Calculated properties

When In2GaN3 in P-3m1 (at 15 GPa) is calculated with HSE06, the calculated minimum direct energy gap is 2.313 eV.
We ran r²SCAN on Cu3Au-type InPt3 and found that its electronic density of states near the Fermi level (within about 0.4 eV) is 0.659 states/eV per atom and its highest Gamma-point phonon wavenumber of the calculated cell is 187.5 cm^-1.
We ran r²SCAN+SOC on PdSi2Zr2 in Immm, orthorhombic and found that its volume is 17 Å³ per atom.
When AuBrCs2 in R-3m, rhombohedral (in the Cs2AuCl lattice) is calculated with HSE06, the calculated minimum direct energy gap is 3.725 eV.
We ran rev-vdW-DF2 on Al3Ti2W in Cmmm, orthorhombic and found that its volume is 16 Å³ per atom.
When NbSbTi2 in Ama2, orthorhombic is calculated with r²SCAN (remark: doubtful), the electron-phonon coupling strength λ is 1.378 and the electron mean free path (EMFP) at 300 K is 0.914 nm.
When Al9IrMo2 in P312, trigonal is calculated with r²SCAN+SOC, the calculated band gap is 0.0 eV.
When F6PbTi in Fm-3m, cubic (-1.5% uniaxial strain parallel to [001]) is calculated with HSE06, the calculated band gap is 5.3 eV.
We ran PET-OMAD-S (machine-learned potential) on potassium metatantalate in Pm-3m, cubic (-1% uniaxial strain parallel to [111]) and found that its minimum optical phonon frequency ω_min at the Γ point (imaginary modes negative) is 111.9 cm^-1, its lattice thermal conductivity (κ_xx + κ_yy + κ_zz)/3 at 300 K is 15.72 W/mK, its phonon thermal conductivity κ_ph in the plane normal to c at 300 K is 15.94 W/mK, its κ_L along the c axis at 300 K is 15.28 W/mK and its orientation-averaged phonon thermal conductivity at 300 K for isotopically pure material is 15.80 W/mK. Measurements on unstrained KTaO3 (Pm-3m) find a thermal conductivity of 13.1 W/(m K) (300 K) and a thermal conductivity of 13.4 W/(m K) (300 K, 3-omega).
We ran LDA on AlGePt6 in I-42m, tetragonal and found that its electronic density of states near the Fermi level (within about 0.2 eV) is 0.507 states/eV per atom.
When O6SeSnZn in P312, trigonal is calculated with LDA (remark: doubtful), the orientationally averaged effective hole mass (harmonic average) is 3.233 mₑ.
We ran PBEsol on delafossite silver aluminium oxide in R-3m, rhombohedral ((0001) plane strained biaxially by +1%) and found that its strain energy per atom is 2.172 meV per atom and its mean in-plane stress σ_∥ (positive = tensile) is 3.529 GPa.
When Li2TeIBr5 in Cm (+2% uniaxial strain along [100], other dimensions held) is calculated with HSE06+D3, the average distance from each atom to its closest neighbor is 2.668 Å, the shortest I–neighbor distance in the first coordination shell is 2.844 Å and the longest I–X distance (X = first-shell neighbor) is 3.062 Å.
When TaTiGe in I4/mmm is calculated with PBEsol, the electronic density of states near the Fermi level (within about 0.2 eV) is 0.577 states/eV per atom, the polycrystalline shear modulus in the Voigt-Reuss-Hill approximation is 76.87 GPa, the Hill Young's modulus E_H is 201.7 GPa, the elastic stiffness constant C11 is 238.2 GPa, the elastic stiffness constant C12 is 161.6 GPa and the elastic stiffness constant C13 is 122.0 GPa.
We ran LDA on AlBiGaIn2P3 in Cm, monoclinic (remark: doubtful: it includes the strain energy of another functional's geometry) and found that its formation energy per atom is -0.2 eV/atom.
When BaNa2Sb2Sr in P-4m2, tetragonal is calculated with PET-OMAD-S (machine-learned potential), the minimum optical phonon frequency ω_min at the Γ point (imaginary modes negative) is 48.03 cm^-1.